| Crystal | Symmetry | System | Method | Remark | Result | expt. |
|---|---|---|---|---|---|---|
| Ba2ThAg2Se5 | C2/m | - | GGA-PBEsol | - | computed largest spacing between adjacent energy levels near the Fermi level 0.933 eV; computed gap between the highest occupied and lowest unoccupied levels 0.933 eV | - |
| Ba2BiSbO6 | R-3 | P_Bi defect, substitution level 1/4 | HSE | - | computed largest spacing between adjacent energy levels near the Fermi level 2.443 eV; computed gap between the highest occupied and lowest unoccupied levels 2.443 eV | - |
| KZn2BO3Br2 | R32 | Cd_Zn defect, substitution level 1/14 | r²SCAN | - | computed largest spacing between adjacent energy levels near the Fermi level 4.140 eV; computed gap between the highest occupied and lowest unoccupied levels 4.140 eV | undoped KZn2BO3Br2 (R32): optical gap = 5.93 eV (UV absorption) |
| Ba2LaRuO6 | R-3 | N_O defect, substitution level 1/18 | HISS | not the ground state | computed largest spacing between adjacent energy levels near the Fermi level 2.518 eV; computed gap between the highest occupied and lowest unoccupied levels 2.518 eV; total magnetic moment per cell 6 μB; maximum site-projected spin moment 2.011 μB | - |
| ScO2 | C2/m | Zr substituting for Sc, 1 in 8 | HSE | - | computed largest spacing between adjacent energy levels near the Fermi level 2.111 eV; computed gap between the highest occupied and lowest unoccupied levels 0.000 eV; total magnetic moment per cell 1 μB; maximum site-projected spin moment 0.241 μB | - |
| Rb2ZnGe | Cmcm | neutral Li interstitial, 32-atom cell | PBE0 | doubtful | computed largest spacing between adjacent energy levels near the Fermi level 0.823 eV; computed gap between the highest occupied and lowest unoccupied levels 0.823 eV; total magnetic moment per cell 1 μB | - |
| Mg2Zn5O7 | C2/m | Al_Zn defect (site 1 of 3), substitution level 1/15 | HSE | - | computed largest spacing between adjacent energy levels near the Fermi level 3.108 eV; computed gap between the highest occupied and lowest unoccupied levels 0.000 eV | - |
| two-layer pseudowollastonite (monocalcium silicate) | - | Sn_Si defect (site 1 of 2), substitution level 1/6 | RS-DDH | - | computed largest spacing between adjacent energy levels near the Fermi level 6.938 eV; computed gap between the highest occupied and lowest unoccupied levels 6.938 eV | - |
| rock salt barium polonide | - | Rb_Ba defect, substitution level 1/16 | r2SCAN+D3(BJ)-ATM | - | computed largest spacing between adjacent energy levels near the Fermi level 1.875 eV; computed gap between the highest occupied and lowest unoccupied levels 0.000 eV | - |
| In5Ga3P8 | Cm | - | HSEsol | - | computed largest spacing between adjacent energy levels near the Fermi level 1.571 eV; computed gap between the highest occupied and lowest unoccupied levels 1.571 eV | - |
| MgO2 | Pa-3 | Re substituting for Mg, 1 in 8 | GGA-PBEsol | - | computed largest spacing between adjacent energy levels near the Fermi level 0.374 eV; computed gap between the highest occupied and lowest unoccupied levels 0.000 eV | MgO2 (Pa-3): optical gap = 4.41 eV (nanostructure, UV-Vis absorption) |
| MgZn2Se2Te | P2_1 | Vac_Te⁰ defect, cell size N_atoms = 24 | LDA | - | computed largest spacing between adjacent energy levels near the Fermi level 1.138 eV; computed gap between the highest occupied and lowest unoccupied levels 1.138 eV | - |
| ilmenite-type zinc metasilicate | - | Rh_Si defect, substitution level 1/8 | GGA-PBEsol | - | computed largest spacing between adjacent energy levels near the Fermi level 2.639 eV; computed gap between the highest occupied and lowest unoccupied levels 0.000 eV | - |
| NaH2I | P2_1/m | - | r2SCAN+D3(BJ) | - | computed largest spacing between adjacent energy levels near the Fermi level 5.305 eV; computed gap between the highest occupied and lowest unoccupied levels 5.305 eV | - |
| InAl3P3As | Cm | Vac_As⁰ defect, cell size N_atoms = 48 | HSE | - | computed largest spacing between adjacent energy levels near the Fermi level 0.877 eV; computed gap between the highest occupied and lowest unoccupied levels 0.673 eV; total magnetic moment per cell 1 μB; maximum site-projected spin moment 0.087 μB | - |
| In6P3As2Sb | P1 | - | r²SCAN | - | computed largest spacing between adjacent energy levels near the Fermi level 0.371 eV; computed gap between the highest occupied and lowest unoccupied levels 0.371 eV | - |
| pyrite-type GeN2 | Pa-3 | F_N defect, with 12.5% fluorine | mBJ | - | computed largest spacing between adjacent energy levels near the Fermi level 3.122 eV; computed gap between the highest occupied and lowest unoccupied levels 3.122 eV | - |
| In6P2AsSb3 | Pmm2 | Vac_Sb⁰ defect (site 3 of 3), cell size N_atoms = 24 | HSE | - | computed largest spacing between adjacent energy levels near the Fermi level 0.213 eV; computed gap between the highest occupied and lowest unoccupied levels 0.000 eV | - |
| LN-type zinc metatitanate | - | Si_Zn defect, substitution level 1/8 | r²SCAN | doubtful: two programs disagree under PBEsol | computed largest spacing between adjacent energy levels near the Fermi level 2.999 eV | undoped ZnTiO3 (R-3): band gap = 3.06 eV |
| CaMnF6 | Fm-3m | Sb substituting for Ca, 1 in 4 | LAK | - | computed largest spacing between adjacent energy levels near the Fermi level 2.405 eV; computed gap between the highest occupied and lowest unoccupied levels 2.405 eV | - |
| Ga3AlN4 | Pmm2 | C_N defect (next to 1 Al and 3 Ga), substitution level 1/16 | HSE | - | computed largest spacing between adjacent energy levels near the Fermi level 1.925 eV; computed gap between the highest occupied and lowest unoccupied levels 0.893 eV; total magnetic moment per cell 1 μB; maximum site-projected spin moment 0.434 μB | Ga3AlN4 (alloy, P63mc): band gap = 3.95 eV (film, 106 nm, 300 K, spectroscopic ellipsometry) |
| Fischer's salt (K3CoN6O12) | - | - | OFR2 | - | computed largest spacing between adjacent energy levels near the Fermi level 2.797 eV; computed gap between the highest occupied and lowest unoccupied levels 2.797 eV | - |
| PtTeSe4 | - | Li_Pt defect in a sheet, with 25% lithium | HSE | - | computed largest spacing between adjacent energy levels near the Fermi level 1.074 eV; computed gap between the highest occupied and lowest unoccupied levels 0.000 eV | - |
| Al4As3Sb | Cm | - | WC | - | computed largest spacing between adjacent energy levels near the Fermi level 1.031 eV; computed gap between the highest occupied and lowest unoccupied levels 1.031 eV | - |
| rhombohedral potassium metaniobate | R3m | Ca_Nb defect, substitution level 1/7 | HSE | - | computed largest spacing between adjacent energy levels near the Fermi level 2.553 eV; computed gap between the highest occupied and lowest unoccupied levels 2.198 eV; total magnetic moment per cell 3 μB; maximum site-projected spin moment 0.819 μB | - |
| Ga3Al2N5 | Imm2 | Cd_Ga defect (site 1 of 2), substitution level 1/15 | r2SCAN+rVV10 | - | computed largest spacing between adjacent energy levels near the Fermi level 2.475 eV; computed gap between the highest occupied and lowest unoccupied levels 0.016 eV | Al0.4Ga0.6N (alloy, wurtzite, P63mc): band gap = 4.22 eV (film, 295 K, optical transmission) |
| Zr3TiO8 | Cmmm | Sc substituting for Zr (site 1 of 2), 1 in 6 | vdW-DF-C09 | - | computed largest spacing between adjacent energy levels near the Fermi level 2.679 eV; computed gap between the highest occupied and lowest unoccupied levels 0.000 eV | - |
| In5Ga3TeSe7 | Pm | - | HSE06+D3(BJ) | - | computed largest spacing between adjacent energy levels near the Fermi level 1.270 eV; computed gap between the highest occupied and lowest unoccupied levels 1.270 eV | - |
| wurtzite-derived magnesium germanium nitride | - | Ga_Ge defect, substitution level 1/8 | HSEsol | - | computed largest spacing between adjacent energy levels near the Fermi level 3.253 eV; computed gap between the highest occupied and lowest unoccupied levels 0.699 eV; total magnetic moment per cell 1 μB; maximum site-projected spin moment 0.432 μB | MgGeN2 (Pna21): band gap = 4.28 eV (film, optical transmittance) |
| Hg2Zn2S3Se | Pm | - | HSE | - | computed largest spacing between adjacent energy levels near the Fermi level 1.273 eV; computed gap between the highest occupied and lowest unoccupied levels 1.273 eV | - |
| KGeH3 | Pm | Sb substituting for Ge, 1 in 6 | TASK | - | computed largest spacing between adjacent energy levels near the Fermi level 2.334 eV; computed gap between the highest occupied and lowest unoccupied levels 0.995 eV | - |
| KCuH2 | C2/m | Ag_Cu defect, substitution level 1/8 | r²SCAN | - | computed largest spacing between adjacent energy levels near the Fermi level 1.494 eV; computed gap between the highest occupied and lowest unoccupied levels 1.494 eV | - |